According to PBEsol, the (010) surface of Ta3CN2 (space group Amm2) (4.5 Å film) has a work function of 4.7 eV.
According to PBE, L21 Co2FeAl(1 1 0) surface (6.0-Å-thick slab) has a net magnetization of 1.2 μB/atom.
Experimentally, ZnO (P63mc) has a formation enthalpy of -348 kJ/mol (zincite, 298 K). According to PBEsol, ZnO has a ΔE_f of -1.5 eV per atom.
At the LDA level, chalcopyrite ZnGeAs2 (space group #122) shows a calculated HOMO-LUMO gap of 0.061 eV.
According to PBE+D3(BJ), WMoTe4 (space group #11) has a ΔE_f of -0.2 eV per atom.
At the PBEsol level, w-BN(11-20) surface (space group #186) (5.1-Å-thick slab) shows a surface energy of 2.5 J/m².
In experiments on ZnIn2S4 (Fd-3m), the volume is 21.21 Å³/atom (diffraction). According to SevenNet-0 (machine-learned potential), cubic ZnIn2S4 (space group Fd-3m) has an average volume per atom of 22 A^3/atom.
At the EAM (force field) level, AgCuAl2(11-20) surface (space group #160) (8.6-Å-thick slab) shows a surface energy of 1.2 J/m².